Compound  Symmetry  System  Theory  Volume [Å³/atom]  measured
TlAlH4  I4/mcm, tetragonal  biaxial ε∥ = +3%, (001) plane  CHGNet 0.3.0 (machine-learned potential)  12  -
TaNbGe  P3m1  -  SCAN  18  -
Ni3GeSi2  Pm, monoclinic  -1% uniaxial strain parallel to [001]  SevenNet-0 (machine-learned potential)  12  -
YSc4N5  I4/m  -  PET-OMAD-S (machine-learned potential)  12  -
ThCr2Si2-type Ba-122  -  -  DFT (PBEsol)  19  volume 20.43 Å³/atom (293 K, diffraction)
B33 ZrNi  Cmcm, orthorhombic  -  PET-OMAD-S (machine-learned potential)  16  volume 16.65 Å³/atom (diffraction)
CoNiAl  P3m1, trigonal  -  PET-OMat-S (machine-learned potential)  12  -
AgBiS2  R-3m  -  PBE+D3  22  AgBiS2 (P-3m1): volume 22.79 Å³/atom (diffraction)
CdZn5S6  P3m1  +1% biaxial strain in the (0001) plane  PET-OMat-S (machine-learned potential)  21  -
KLiNbCl6  F-43m  -  DFT (PBEsol)  25  -
Mg2SSe  P4/mmm  +1.5% uniaxial strain along [110]  MACE-MPA-0 (machine-learned potential)  19  -
Ba2SnTiO6  P4/mmm, tetragonal  -  rigid-ion Morse (force field)  13  -
AlGaN2  Cm, monoclinic  -  DFT-LDA  11  -
cubic lithium bismuthide  -  -  vdW-DF-C09  19  -
TaSnPt2Te8  P2/m, monoclinic  -  vdW-DF-C09  28  -
In2GaP3  I-4m2, tetragonal  biaxial ε∥ = -2%, (001) plane  r2SCAN meta-GGA  23  -